DFT results

alumina (11-20) surface [R3m], 6.0 Å thin film | DFT-r2SCAN | surface energy per unit area 1.3 J/m²; vs experimental value: Al2O3 (phase not stated): mean surface energy 0.905 J/m² (polycrystal)
Cu2SrN2 (110) surface [P2/m], 12.5 Å thin film | DFT-PBE | surface energy per unit area 0.0 J/m²
ordered Pd3Zn0.5Hg0.5 [P-6m2], neutral vacancy on the Pd sublattice (site 1 of 2), 24-atom supercell | DFT-r2SCAN (remark: doubtful) | N(E) within ~0.4 eV of E_F 0.669 states/eV per atom
Al2PSb [Cm] | DFT-PBEsol | lattice constant a 7.110 Å | unit cell dimension b 4.105 Å | c-axis lattice parameter 7.152 Å | density 3.485 g/cm3 | mean NN distance 2.449 Å | P–neighbour distance averaged over the 4 closest atoms 2.441 Å
Nb2Ta4O15 [Cm] | HSE06@PBE | theoretical E_gap 4.8 eV
VNbS4 [Cmmm], (010) surface, 4.1 Å film | DFT-PBEsol | vacuum work function 5.5 eV
Mg2CdZnS4 [R3m], neutral Mg-on-Zn antisite, 32-atom cell, from the pure elements | r2SCAN+rVV10 (remark: doubtful: it includes the strain energy of another functional's geometry) | formation energy -1.5 eV
Cd4Hg4TeS3Se4 [R3m] | PBE+D3 (remark: doubtful: it includes the strain energy of another functional's geometry) | enthalpy of mixing ΔH_mix from the R3m end members CdHgSSe and CdHgTeSe 6.769 meV/atom
SnGeSi4 [P-1] | DFT-PBEsol | ΔH_f 0.1 eV/atom
CrVCl6 [R3], two-dimensional structure, 1 layer thick | rev-vdW-DF2 | mean NN distance 2.348 Å | height difference Δz between the highest and lowest atoms 2.691 Å | lattice constant a 6.003 Å
Ti3ZrHf2H6 [Pm] | DFT-PBE | N(E) within ~0.4 eV of E_F 0.596 states/eV per atom | enthalpy of mixing ΔH_mix from the Pm end members ZrTiH2 and HfTiH2 1.725 meV/atom
YNbO4 [P21], neutral O vacancy (site 1 of 4), 24-atom cell | HSE06@PBE | theoretical largest energy gap near the Fermi level 3.771 eV | theoretical HOMO-LUMO energy gap ΔE_HL 0.547 eV; vs experimental value: undoped YNbO4 (C2/c): band gap 4.1 eV (powder, absorption edge and luminescence excitation)
AuFeSe2 [R3m] | SevenNet-0 (machine-learned potential) | cell volume per atom 24 Å³ per atom
ordered Ge0.5Si2.5N4 [R-3m], neutral vacancy on the N sublattice (next to 4 Si), 28-atom cell, chemical potentials of the pure elements | TPSS (remark: doubtful: it includes the strain energy of another functional's geometry) | formation energy 5.2 eV
anatase hafnium oxide [I41/amd] | CHGNet 0.3.0 (machine-learned potential) | cell volume per atom 14 Å³ per atom; vs experimental value: HfO2 (P21/c): volume 11.53 Å³/atom (diffraction)
romarchite (tin monoxide), two-dimensional structure, 2 ML | DFT (LDA) | theoretical E_gap 0.8 eV; vs experimental value: SnO (P4/nmm): optical gap 4.2 eV (nanostructure, 1 layer, electron energy-loss onset)
BiLaBa [Imm2] | PET-OMAD-S (machine-learned potential) | ΔH_f -0.6 eV/atom
L10 PdNi (110) surface [P4/mmm], 5.7 Å thin film | DFT-r2SCAN (remark: doubtful: it includes the strain energy of another functional's geometry) | surface energy per unit area 1.9 J/m²
blue gold (In2Au), (110) surface plane, 11.6 Å thin film | PET-OMat-S (machine-learned potential) | surface energy per unit area 0.5 J/m²
ordered Ge1.5Si1.5N4 [P-6], Sb on the Si site, 1/6 substitution | r2SCAN+D3(BJ) (remark: doubtful: it includes the strain energy of another functional's geometry) | ΔE_sub 6.7 eV
ordered In0.5Al0.5N [I-42d] | B3LYP | theoretical largest energy gap near the Fermi level 2.998 eV | theoretical HOMO-LUMO energy gap ΔE_HL 2.998 eV; vs experimental value: In0.5Al0.5N (alloy, wurtzite, P63mc): optical gap 2.56 eV (film, sputtered on sapphire, degenerate n-type 10^20-10^21 cm-3, Burstein-Moss shifted)
Cr2Cl3Br3 [R3], sheet, 2 layers | rev-vdW-DF2 | energy of cleavage 0.2 J/m²
Mo2WC3 [P-6m2] | DFT-r2SCAN | lattice constant a 2.915 Å | c-axis lattice parameter 8.483 Å
Mg7SeTe6 [R-3m], neutral vacancy on the Te sublattice (site 2 of 3), 42-atom supercell | DFT-PBE | average outward movement of the atoms coordinating the defect site 0.123 Å | maximum host-atom displacement Δr_max 0.127 Å